First-principles data

Q: What does r2SCAN meta-GGA give for Sn5Si in P3m1?
A: The volume is 32.6 A^3/atom.

Q: What does GFN1-xTB (tight binding) give for CSi$_{3}$ in P3m1 (under biaxial strain of +2.4% in the (0001) plane)?
A: The volume is 16.8 A^3/atom.

Q: What does PET-OMat-S (machine-learned potential) give for AgFeO$_{2}$ in R$\bar{3}$m (uniaxial strain ε = +1.5% along [1$\bar{1}$00])?
A: The volume is 11.9 A^3/atom.
Experimentally, unstrained AgFeO2 (R-3m) has a volume of 12.39 Å³/atom (diffraction).

Task: estimate the PET-OMat-S (machine-learned potential) result for BInN$_{2}$ in P3m1 (6 GPa).
Answer: volume 10.4 A^3/atom